First-principles data

| Compound | Symmetry | Case | Functional | Remark | Result | expt. |
|---|---|---|---|---|---|---|
| BaLu2O4 | Fd-3m | - | DFT-r2SCAN | - | calculated density 7.81 g/cc; E_compound − E_competing phases 45 meV per atom; cohesive energy per atom 6.68 eV/atom | - |
| Ca3AlSb3 | Pnma | - | r2SCAN+rVV10 | - | mean atomic volume 29.3 Å3/atom | - |
| ScPt2 | Fd-3m | - | DFT-r2SCAN | - | computed electronic band gap 0.00 eV | band gap = 0 eV (Laves, a metal, no gap) |
| KLaVO4 | P4/nmm | - | r2SCAN+rVV10 | - | formation enthalpy -2.95 eV/atom | - |
| Mg4ZnPbBi2 | R3m | - | DFT-r2SCAN | - | net magnetization 0.00 μB per atom | - |
| RbTl5S3 | Cm | - | DFT-HSE06 | - | computed direct band gap 1.77 eV | - |
| IrPTe | P213 | - | DFT-r2SCAN | - | calculated density 10.45 g/cc; E_compound − E_competing phases 7 meV per atom; cohesive energy per atom 4.84 eV/atom | - |
| NaTl4O2I | C2/c | - | r2SCAN+rVV10 | - | modulus of elasticity 18 GPa | - |
| LiLuOF2 | P21/c | - | DFT-r2SCAN | - | net magnetization 0.00 μB per atom | - |
| CoNi3Pt4 | R-3m | - | DFT-r2SCAN | - | formation enthalpy -0.10 eV/atom | - |
| LiYSiO4 | P21/c | - | DFT-r2SCAN | - | net magnetization 0.00 μB per atom | - |
| tondiite Cu3Mg(OH)6Cl2 | - | - | r2SCAN+rVV10 | the magnetic order is undecided | net magnetization 0.06 μB per atom | - |
| Ag3NdTe3 | R-3 | no spin | DFT-PBE | 4f levels left out | computed electronic band gap 1.03 eV | - |
| TlAgOF2 | Cmcm | - | DFT-HSE06 | - | computed electronic band gap 0.80 eV | - |
| Be2AsI | C2/m | - | DFT-HSE06 | - | computed direct band gap 2.79 eV | - |
| BiZrF7 | Cmcm | - | DFT-r2SCAN | - | formation enthalpy -3.34 eV/atom | - |
| TlMo3Te3 | P63/m | - | DFT-r2SCAN | - | shear modulus 21 GPa; modulus of elasticity 52 GPa | - |
| Lu(CN2)Cl | Cccm | - | DFT-PBE | - | formation enthalpy -1.08 eV/atom | - |
| K2MnCl3 | C2/m | - | r2SCAN+U+rVV10 | - | computed direct band gap 2.41 eV | - |
| FeCoSi2 | P21 | - | DFT-PBE | - | formation enthalpy -0.56 eV/atom | - |
| double perovskite Sr2NiReO6 | - | - | r2SCAN+U | - | mean atomic volume 12.2 Å3/atom | volume = 12.17 Å³/atom (diffraction) |
| La2RhI2 | R-3m | - | r2SCAN+D3 | - | formation enthalpy -1.29 eV/atom | - |
| TiN | P63/mmc | - | DFT-r2SCAN | - | formation enthalpy -1.71 eV/atom | TiN (face-centred cubic, Fm-3m): formation enthalpy = -80.5 kcal/mol |
| antiperovskite Fe3SnN | - | - | DFT-r2SCAN | - | formation enthalpy 0.08 eV/atom | - |